With PET-MAD-S 1.6 (machine-learned potential), we obtain for Os3Pd4 (C2/m) a mean atomic volume of 14.4 Å^3/atom. With GGA-PBEsol, we obtain for Ba4Na4SeS3F4 (I4mm) a mean atomic volume of 22.3 Å^3/atom. Calculations on Ag2CdAlTe4 (C2) with r2SCAN+D4 yield a mean atomic volume of 31.5 Å^3/atom. In experiments on Sc2MgS4 (Fd-3m), the volume is 21.43 Å³/atom (diffraction). Calculations on spinel Sc2MgS4 with r²SCAN yield a mean atomic volume of 21.7 Å^3/atom. Experimentally, UOS (P4/nmm) has a volume of 16.48 Å³/atom (diffraction). Calculations on uranium(IV) oxysulfide (P4/nmm) with MACE-MPA-0 (machine-learned potential) yield a mean atomic volume of 16.1 Å^3/atom. Calculations on Ta2VW3 (P4/mmm) with PET-OMat-S (machine-learned potential) yield a mean atomic volume of 16.3 Å^3/atom. With vdW-DF3-opt2, we obtain for CsKH2Br4 (I422) a mean atomic volume of 30.4 Å^3/atom. With r²SCAN, we obtain for Zr3Nb3Pt2 (R32) a mean atomic volume of 18.6 Å^3/atom. Calculations on Sr2CaP2O8 (R-3m) with GGA-PBEsol yield a mean atomic volume of 12.3 Å^3/atom. With r2SCAN+rVV10, we obtain for Sn3GeTe4 (Amm2) a mean atomic volume of 31.2 Å^3/atom. Calculations on Mg3Sc2Co2 (P2/m) with HSE yield a mean atomic volume of 19.1 Å^3/atom. With GGA-PBEsol, we obtain for MgPd3Cu2 (P-3m1) a mean atomic volume of 13.6 Å^3/atom. Calculations on Mn4FeAl5 (P4/mmm) with GGA-PBEsol yield a mean atomic volume of 12.4 Å^3/atom. With GGA-PBEsol, we obtain for K5HBr4 (I4/mmm) a mean atomic volume of 33.5 Å^3/atom. Calculations on Pb5SnSeS5 (Pm) with PET-OMat-S (machine-learned potential) yield a mean atomic volume of 27.3 Å^3/atom. Calculations on InPd4Bi2Sb (Imm2) with r²SCAN yield a mean atomic volume of 21.4 Å^3/atom. Calculations on TlInAs2P4Se12 (P1) with HSE yield a mean atomic volume of 29.0 Å^3/atom. Calculations on La2Co2PbGe3Si2 (C2) with HSE yield a mean atomic volume of 18.9 Å^3/atom. Calculations on Co4Pd (R-3m) with r²SCAN yield a mean atomic volume of 11.8 Å^3/atom. With GGA-PBEsol, we obtain for Hf2ZrFe (Cmc2_1) a mean atomic volume of 18.8 Å^3/atom. With PET-OMat-S (machine-learned potential), we obtain for Ru2Ni3Pt5Pd2 (Imm2) a mean atomic volume of 14.1 Å^3/atom. Calculations on Al2BP2As (P3m1) with GGA-PBEsol yield a mean atomic volume of 18.2 Å^3/atom. Calculations on AgAl5Se8 (P-42m) with r²SCAN yield a mean atomic volume of 25.0 Å^3/atom. With r²SCAN, we obtain for Ba2Ga6SiGe (Amm2) a mean atomic volume of 22.3 Å^3/atom.